[r²SCAN+rVV10] monoclinic Ba₃IrO₆ [P2₁/c, no. 14]: average volume per atom = 16 A^3/atom
[r²SCAN] cubic ordered Rb₀.₅Li₀.₅Ba₀.₅Ca₀.₅H₃ [F4̄3m, no. 216]: average volume per atom = 16 A^3/atom
[r²SCAN+rVV10] monoclinic strontium tungsten oxide (SrWO₄) [P2₁/c, no. 14]: average volume per atom = 15 A^3/atom
[r²SCAN] trigonal BaBe₁₃ [P3̄, no. 147]: average volume per atom = 11 A^3/atom
[r²SCAN+rVV10] Ac2SbTe [P4/mmm]: average volume per atom = 38 A^3/atom
[r²SCAN] orthorhombic Y₂ScNbO₇ [Imma, no. 74]: average volume per atom = 13 A^3/atom
[r²SCAN] Pt4In [P4/mmm]: average volume per atom = 16 A^3/atom
[r²SCAN+rVV10] BaGaSbO [P63mc]: average volume per atom = 26 A^3/atom
[r²SCAN] Hf2Bi [C2/m]: average volume per atom = 23 A^3/atom
[r²SCAN+rVV10] BaLu2Hf4S12 [C2/m]: average volume per atom = 25 A^3/atom
[r²SCAN] cubic K₈Na₃GaAl₄F₂₄ [Pm3̄m, no. 221]: average volume per atom = 14 A^3/atom
[r²SCANh] schiavinatoite (NbBO₄): average volume per atom = 9 A^3/atom; vs experiment: volume = 8.81 Å³/atom (diffraction)